Cs2CO3 (P21/c), N substituting for O (site 1 of 3), 1 in 12; HSE06 hybrid DFT; calculated highest occupied to lowest unoccupied eigenvalue gap: 3.556 eV; net μ_spin per cell: 1 μB; highest spin moment of any atom: 0.392 μB
Zn2SiO4 (I-42m), (101) surface, 4.0 Å film; HSE12; electron affinity: 3.27 eV
Y3RhPd2In2Sn (Amm2), (010) surface, 19.7 Å film; HSE06 hybrid DFT (remark: doubtful: it includes the strain energy of another functional's geometry); surface energy per unit area: 1.38 J/m2
CeN (Fm-3m), (110) surface plane, 3.5 Å thick film; r2SCAN meta-GGA; E_vac − E_F: 2.46 eV
1T-NbS2 (P-3m1), As substituting for S, 1 in 18; OFR2; electronic density of states near the Fermi level (within about 0.4 eV): 0.534 states/eV per atom
PtLa4SeS2 (P2/m), point defect I(Se), substituted fraction x = 1/4; mBEEF (remark: doubtful: it includes the strain energy of another functional's geometry); substitutional energy: 2.06 eV
wurtzite MgSe (P6_3mc), point defect Sb(Se), substituted fraction x = 1/24; r²SCAN+rVV10; net μ_spin per cell: 1 μB; highest spin moment of any atom: 0.347 μB
ZrHfS3Te (P2/m), neutral point defect Hf(i), calculated in a cell of 24 atoms; rVV10; maximum displacement of a host atom from its unrelaxed position: 0.240 Å
In2O3 (C2/m); SevenNet-l3i5 (machine-learned potential); cell volume per atom: 12.8 Å³ per atom; vs expt.: In2O3 (R-3c): volume 12.61 Å³/atom (diffraction)
Ti3Sb (I4/mcm), (101) surface plane, 7.0 Å thick film; HISS; electronic density of states near the Fermi level (within about 0.2 eV): 0.591 states/eV per atom
InGeTe (R-3m), two-dimensional crystal, 2 monolayers; r²SCAN+D3(BJ); average nearest-neighbor distance: 2.657 Å; z_max − z_min of the atomic positions: 21.18 Å; mean interlayer d-spacing: 12.29 Å
zinc-blende InAs (F-43m), Ti substituting for In, 1 in 16; r2SCAN meta-GGA (remark: doubtful: the run may have ended in a false, metastable or unconverged electronic or spin state); net μ_spin per cell: 0.926 μB; highest spin moment of any atom: 0.801 μB
Sn2ZnHf6 (P-62m), (10-10) surface plane, 6.6 Å thick film; HISS; electronic density of states near the Fermi level (within about 0.2 eV): 0.943 states/eV per atom
Bi2PdCa6 (P-62m), (10-10) surface plane, 21.7 Å thick film; r2SCAN meta-GGA; calculated band gap: 0.00 eV
Sc4IrAl3 (Pmmm), neutral Sc-on-Al antisite (next to 6 Al and 8 Sc), 32-atom cell, from the pure elements; PET-MAD-S 1.6 (machine-learned potential); formation energy E_f: 1.32 eV
Cs2GeCl5Br (I4mm), Se substituting for Br, 1 in 4; r2SCAN meta-GGA; net μ_spin per cell: 1 μB; highest spin moment of any atom: 0.540 μB